Computed values

Crystal; Space group; System; Theory; Result; measured
BaAuP; P63/mmc; tin at the phosphorus position (Sn_P), dopant: Sn, 5.56%; GGA-PBEsol; DOS within ~0.4 eV of EF 0.215 states/eV per atom; -
ZrNbAl4; F-43m; neutral aluminum monovacancy (V_Al), simulation box of 24 atoms; r²SCAN-L; DOS within ~0.4 eV of EF 0.317 states/eV per atom; -
Sc6Al2CN; I4/mmm; germanium at the aluminum position (Ge_Al), 1 of 6 replaced; r²SCAN; DOS within ~0.4 eV of EF 0.366 states/eV per atom; -
Ni3In; P63/mmc; platinum at the indium position (Pt_In), 1 of 6 replaced; GGA-PBEsol; "DOS within ~0.4 eV of EF 1.283 states/eV per atom; spin polarisation near the Fermi level -17.72 %; maximum local spin moment 0.202 Bohr magnetons"; -
LaNi4Si; Cmmm; Zr substituting for La, 1 in 6; BEEF-vdW; DOS within ~0.4 eV of EF 0.638 states/eV per atom; -
Co3Ag3Cu; R3m; -; SOGGA11; "DOS within ~0.4 eV of EF 0.832 states/eV per atom; spin polarisation near the Fermi level -59.74 %; maximum local spin moment 1.664 Bohr magnetons"; -
hexagonal MnCoGe; -; -; r²SCAN; "DOS within ~0.4 eV of EF 0.467 states/eV per atom; spin polarisation near the Fermi level -8.04 %; maximum local spin moment 3.657 Bohr magnetons"; ordered moment 2.4 μB (hexagonal Ni2In-type, for Mn, NMR)
Pd3In; Pm-3m; Sb substituting for Pd, 1 in 24; HSE; DOS within ~0.4 eV of EF 0.278 states/eV per atom; -
ScZrRuGa; P4mm; neutral ruthenium monovacancy (V_Ru), simulation box of 32 atoms; r²SCAN; DOS within ~0.4 eV of EF 0.380 states/eV per atom; -
ordered Hf0.375Zr0.625N; P-1; carbon at the nitrogen position (C_N) (site 2 of 4), 1 of 16 replaced; r²SCAN; DOS within ~0.4 eV of EF 0.294 states/eV per atom; -
V6RhSi; Pm-3; -; r²SCAN+SOC; DOS within ~0.4 eV of EF 1.056 states/eV per atom; -
rock-salt InSe; Fm-3m; -; SG4; DOS within ~0.4 eV of EF 0.435 states/eV per atom; -